DD-r2SCANH run on LiLuS2 [R-3m], (0001) in-plane biaxial strain of -4.5% finished: calculated lowest direct band-gap energy E_dir = 4.300 eV
r2SCAN run on Sr2SiCN4 [C2/m] finished: m_h* (harmonic average over directions) = 1.322 m_e
vdW-DF run on NaLi2Ba3SbBi2 [Ima2] (remark: doubtful: it includes the strain energy of another functional's geometry) finished: total energy with respect to the Amm2-ordered phase = 2.061 meV/atom
HSE06 run on orthorhombic BeSiN2 [Pna21] finished: average volume per atom = 8 A^3/atom [experiment: volume 8.36 Å³/atom (diffraction)]